First-principles data

| Crystal | Symmetry | Method | Formation energy [eV/atom] | experimental value |
|---|---|---|---|---|
| UMnSiO | P4/nmm | r²SCAN+rVV10 | -1.58 | - |
| MgSr3LiAs3 | Pm, No. 6 | DFT (r2SCAN) | -1.22 | - |
| Hg2Rb3CsF4 | P4mm, No. 99 | DFT (r2SCAN) | -2.24 | - |
| GdIr4Sn | F-43m | DFT (r2SCAN) | -0.33 | - |
| Ba2LiO2Br | I4/mmm, No. 139 | r²SCAN+rVV10 | -2.51 | - |
| lithium nickelate | I4_1/amd, No. 141 | r²SCAN+U | -1.50 | LiNiO2 (R-3m): formation enthalpy = -593.2 kJ/mol (powder, 298 K, high-temperature oxide melt drop solution calorimetry) |
| Y2Pt2SbAs | P-4m2 | DFT (PBE) | -1.16 | - |
| Mn2ZnO3 | P-4m2, No. 115 | hybrid DFT (HSE06) | -1.79 | - |
| KSrTaO4 | P1 | hybrid DFT (HSE06) | -2.76 | - |
| Au4KRb2Cs | P4/mmm, No. 123 | DFT (PBE) | -0.26 | - |
| PdMgLa2O6 | R-3, No. 148 | r²SCAN+rVV10 | -2.77 | - |
| SnAuF8 | C2/m, No. 12 | DFT (r2SCAN) | -1.76 | - |